C6H4BrHgNO2 (C2/c): theory against experiment

Volume: calculated: r2SCAN+rVV10 12.21 Å³/atom | lab: 12.73 Å³/atom (293 K, diffraction)